Calculations on P$_2$STe$_2$ (space group R$\bar{3}$m, no. 166) with PET-OMat-S+D3(BJ) (machine-learned potential) yield a cell volume per atom of 22.1 A^3/atom.

Calculations on IrO$_2$ (space group P4$_2$/mnm, no. 136) (uniaxial strain ε = +1.5% along [001]) with GGA-PBEsol yield a cell volume per atom of 10.6 A^3/atom. Experiment gives unstrained IrO2 (P42/mnm) a volume of 10.68 Å³/atom (diffraction).

With GGA-PBEsol, we obtain for ordered V$_2$Si$_{0.25}$Ge$_{0.75}$ (space group P422, no. 89) a cell volume per atom of 13.5 A^3/atom.

With r²SCAN, we obtain for SSe$_2$Y$_2$ (space group Immm, no. 71) (ε$_{biax}$ = +1.5% in the (100) plane) a cell volume per atom of 28.6 A^3/atom.